Simulation summary

Within OFR2, Ca2LaSi6 (P6/mmm, No. 191) is found to have a formation enthalpy of -0.4 eV atom⁻¹.

LaTlSSe (P-6m2, No. 187) was studied in SevenNet-l3i5 (machine-learned potential), where its incompressibility equals 37 GPa.

Within optB88-vdW, vulcanite CuTe (Pmmn) is found to have a lowest optical phonon frequency at Γ (imaginary shown as negative) of 66.19 1/cm.

Within r²SCAN, CsMgBeCl5 (P1, No. 1) is found to have a formation enthalpy of -2.0 eV atom⁻¹.

Within SG4, Zr2Mo2CN (P2/m, No. 10) is found to have an average volume per atom of 14 Å3/atom.

Within HSE06, Al7As2Sb5 (R3m, No. 160) (-2% uniaxial strain along [11-20]) is found to have a calculated band gap E_g of 1.0 eV.

Within EAM (force field), Ti2Ta5W (C2, No. 5) is found to have an average volume per atom of 18 Å3/atom.

Within MACE-MPA-0 (machine-learned potential), B4 zinc(II) oxide (-2.4% biaxial strain in the (10-10) plane) (remark: without LO-TO splitting) is found to have a highest-frequency Γ mode without LO–TO splitting of 515 1/cm. Experimentally, ZnO (P63mc) has a highest zone-centre phonon of 552 cm⁻¹ (the silent B1 mode, at 10 K, by inelastic neutron scattering, on a single crystal).

MgIr2In (P4/mmm, No. 123) was studied in PBEsol, where its stiffness matrix element C13 equals 148.6 GPa, its stiffness matrix element C33 equals 254.3 GPa, its stiffness matrix element C44 equals 120.6 GPa, its orientationally averaged unscreened plasma frequency equals 6.243 eV, its ħω_p,ab equals 6.192 eV and its unscreened plasma frequency along c equals 6.343 eV.

Na2LiRhCl6 (R3, No. 146) (+0.8% uniaxial strain along [0001]) was studied in PBEsol, where its average volume per atom equals 24 Å3/atom.

Within PBEsol, ZnSiN2 (zinc silicon nitride) (R-3m, No. 166) is found to have an electron effective mass of 0.43 m_e.

YZn2Al3 (P6/mmm, No. 191) was studied in LDA, where its calculated band gap E_g equals 0.0 eV.

CdZnO2 (P-4m2, No. 115) was studied in LDA, where its calculated band gap E_g equals 0.0 eV.

Within PET-MAD-S 1.6 (machine-learned potential), Ag2Te2Se (C2/m) is found to have an incompressibility of 56 GPa.

Within HISS, L21 TaNi2Al is found to have an average volume per atom of 13 Å3/atom.

Within r²SCAN, NaCaLuH6 (P-6, No. 174) (-1.5% biaxial strain in the (0001) plane) (remark: without LO-TO splitting) is found to have a highest-frequency Γ mode without LO–TO splitting of 1281 1/cm.

K2TaNbO6 (Imm2, No. 44) was studied in WC (remark: doubtful: the cell and its end members may not have kept one structure), where its KNbO3–KTaO3 mixing energy (Amm2 endmembers as reference) equals 3.660 meV/atom.

Within B3PW91, half-Heusler HfPtGe (F-43m) (+1.6% biaxial strain in the (111) plane) is found to have a calculated band gap E_g of 1.9 eV.

Within PBEsol, WNi4 (I4/m, No. 87) (+2% uniaxial strain along [100]) is found to have a lowest optical phonon frequency at Γ (imaginary shown as negative) of 178.6 1/cm.

Within HSE06+D3(BJ), Zr3S4Te2 (P3m1, No. 156) is found to have an average volume per atom of 24 Å3/atom.

BaIn2O4 (P6322, No. 182) was studied in HSE06, where its average volume per atom equals 19 Å3/atom. In the lab, BaIn2O4 (P21/c) shows a volume of 14.68 Å³/atom (diffraction).

Within PBEsol, KAlS2 (Ama2, No. 40) is found to have a formation enthalpy of -1.3 eV atom⁻¹.

Within optB88-vdW, FeB-type manganese monoboride is found to have a net spin moment of 0.9 μB per atom. Experimentally, it has a saturation moment per atom of 0.96 μB.

Within TM, epsilon-Cu3Sn (Pmmn, No. 59) (-3.6% biaxial strain in the (010) plane, other dimensions held) is found to have a DOS near E_F (about ±0.2 eV) of 0.247 states/eV per atom.

Within r²SCAN, SrPt2ZnGa (I-4m2, No. 119) is found to have a ρ(300 K) of 15 micro-ohm cm.

Within optB88-vdW, LuScAs2O8 (I-4, No. 82) is found to have a formation enthalpy of -2.5 eV atom⁻¹.

Within B1WC, MgCdGe2P3As (P1, No. 1) is found to have a calculated band gap E_g of 1.9 eV.

Within r²SCAN, Mo2WRu3Ni6 (C2/m, No. 12) (-2.4% biaxial strain in the (001) plane) is found to have a DOS near E_F (about ±0.4 eV) of 0.808 states/eV per atom, a strain energy of 26.89 meV/atom and a mean in-plane stress σ_∥ (positive = tensile) of -15.11 GPa.

Mg2Y2LuIn (P-3m1) (+1.5% biaxial strain in the (0001) plane) was studied in r²SCAN (remark: without LO-TO splitting), where its highest-frequency Γ mode without LO–TO splitting equals 244 1/cm.

HfTi2Cr (Immm, No. 71) was studied in MACE-MPA-0 (machine-learned potential), where its lowest optical phonon frequency at Γ (imaginary shown as negative) equals 86.20 1/cm.

Within PBEsol, WRuAg2 (Cmcm) (on the lattice of WRuIr2) is found to have a mean NN distance of 2.555 Å and a mean Ag-site bond distance (CN = 12) of 2.723 Å.

SnSi3 (Pmmn) (-4.5% uniaxial strain along [010], other dimensions held) was studied in HSE06, where its calculated band gap E_g equals 0.7 eV.